Computed values

At the PET-MAD-S 1.6 (machine-learned potential) level, BaInGa3 in #119 (+3% biaxial strain in the (001) plane, other dimensions held) (remark: without LO-TO splitting) shows a highest Γ-point phonon frequency of 187 1/cm.
According to r2SCAN+D3(BJ)-ATM, MgHfF6 in #12 (remark: doubtful) has a reciprocal of the direction-averaged inverse hole effective mass of 3.730 m_0.
At the MACE-MPA-0 (machine-learned potential) level, Cu3VS3Se in #160 shows a second-order elastic constant C44 of 30.09 GPa, a ν (Hill average) of 0.238, a polycrystalline longitudinal elastic wave velocity vl of 4.248 km/s, a transverse sound velocity vt of the polycrystalline aggregate of 2.492 km/s and an elastic-constant Debye temperature TD of 299.9 K.
According to TASK, MgLaNS in #123 has an average electron effective mass of 0.40 m_0.
According to HSE06 hybrid DFT, BaAu3Ga in #107 has a mean density of states in a window of roughly ±0.2 eV centred on EF of 0.385 states/eV per atom.
According to N12, PtAuNi2Si2 in #156 has a heat of formation of -0.42 eV per atom.
At the r2SCAN meta-GGA level, CsRb3Na4Se2Te2 in #107 shows a calculated band gap Eg of 2.51 eV.
At the DFT (PBEsol) level, AlNi2Cu3 in #191 shows a heat of formation of -0.01 eV per atom.
At the DFT (PBEsol) level, BAl2PAs2 in Immm (remark: without LO-TO splitting) shows a highest Γ-point phonon frequency of 356 1/cm.
At the DFT (PBEsol) level, ZnS in #156 (+1% biaxial strain in the (10-10) plane) shows a frequency of the lowest Γ-point optical mode (negative values denote imaginary frequencies) of 27.24 1/cm.
At the DFT (PBEsol) level, LaB2C2 in #140 (on the lattice of YB2C2) shows a phonon-limited basal-plane resistivity at 300 K of 9.546 μΩ-cm, an e-ph resistivity at 300 K (I ∥ c) of 13.43 μΩ-cm, an electron-phonon coupling parameter of 0.332 and a mean free path of electrons at 300 K of 15.65 nm.
According to evGW0@r2SCAN, Sr2ZrO4 in #55 has a calculated min. direct gap of 5.468 eV.
At the DFT (PBEsol) level, Li3SbTe4 in #121 (remark: without LO-TO splitting) shows a highest Γ-point phonon frequency of 365 1/cm.
At the DFT (PBEsol) level, AlAu3 in #221 shows a calculated band gap Eg of 0.00 eV.
According to r2SCAN+D4, Ca2O2BrCl in C2/m (remark: doubtful: it includes the strain energy of another functional's geometry) has an alloy formation enthalpy from the C2/m parent compounds CaOCl and CaOBr of -0.996 meV per atom.
According to HSE06 hybrid DFT, Ga3NPAs in #156 (at 5 GPa) has a mean density of states in a window of roughly ±0.2 eV centred on EF of 0.052 states/eV per atom.
According to DFT (PBEsol), Zr2GeSiO8 in C2/m has an average volume per atom of 10.7 Å³ per atom.
According to r2SCAN+D3(BJ), orthorhombic tridymite (SiO2) in #20 (at 3 GPa) has an average volume per atom of 12.9 Å³ per atom. In experiments on SiO2 (C2221) at ambient pressure, the volume is 15.08 Å³/atom (diffraction).
According to GW (G₀W₀@r2SCAN), Mn2GeTe4 in #121 has a calculated min. direct gap of 1.327 eV.
According to DFT (PBEsol), YSc2InN4 in #47 (+2.25% biaxial strain in the (010) plane) has an average volume per atom of 12.7 Å³ per atom.
According to PET-MAD-S 1.6 (machine-learned potential), Sr2TeH2 in #139 has an average volume per atom of 22.5 Å³ per atom.
According to r2SCAN meta-GGA, Zr3CN in #155 has a length of lattice vector a of 5.700 Å, a cell length c of 15.94 Å, a crystallographic density Dx of 6.655 g cm⁻³ and an average distance from each atom to its closest neighbor of 2.292 Å.
At the HISS level, Y2IrSi in #38 (+2% uniaxial strain along [001]) shows an average volume per atom of 22.1 Å³ per atom.
According to r2SCAN meta-GGA, ZrInGa2 in #119 has a phonon-limited basal-plane resistivity at 300 K of 11.67 μΩ-cm, an e-ph resistivity at 300 K (I ∥ c) of 13.06 μΩ-cm, an electron-phonon coupling parameter of 0.257 and a mean free path of electrons at 300 K of 14.42 nm.
At the HSE06+D3(BJ) level, PtAsO2F6 in #65 shows a heat of formation of -0.97 eV per atom.
At the HSE06 hybrid DFT level, chalcopyrite ZnGeAs2 in I-42d (+1.2% biaxial strain in the (001) plane) shows a calculated min. direct gap of 0.845 eV, an energy relative to the unstrained structure of 2.230 meV per atom and a mean biaxial stress (tension positive) of 1.284 GPa. Measurements on unstrained ZnGeAs2 (I-42d) find a band gap of 1.16 eV (thermal gap, extrapolated to 0 K, conductivity).
At the SevenNet-0 (machine-learned potential) level, MgAgZn2 in #123 (on the lattice of MgPdZn2) shows a frequency of the lowest Γ-point optical mode (negative values denote imaginary frequencies) of 102.3 1/cm.
According to r2SCAN meta-GGA, GaAl3N4 in P3m1 (+1.2% uniaxial strain along [0001]) has a length of lattice vector a of 3.118 Å, a cell length c of 10.20 Å, a crystallographic density Dx of 3.998 g cm⁻³, an average distance from each atom to its closest neighbor of 1.903 Å, a min. Ga–1NN distance of 1.928 Å and a distance from Ga to its farthest first-shell neighbor of 1.981 Å.
According to DFT-LDA, rocksalt VC has a mean density of states in a window of roughly ±0.4 eV centred on EF of 0.530 states/eV per atom.
According to DFT-LDA, Ag3Te2 in #164 (remark: without LO-TO splitting) has a highest Γ-point phonon frequency of 141 1/cm.
At the rev-vdW-DF2 level, CsC2 in #139 shows a mean density of states in a window of roughly ±0.2 eV centred on EF of 0.798 states/eV per atom and a ⟨vF⟩ of 2.934 10⁵ m/s.
According to r2SCAN meta-GGA, InGa5P5Sb in P3m1 (+1.2% biaxial strain in the (0001) plane) (remark: doubtful: the gap is so narrow that the bands may be crossed or inverted) has a calculated min. direct gap of 0.041 eV.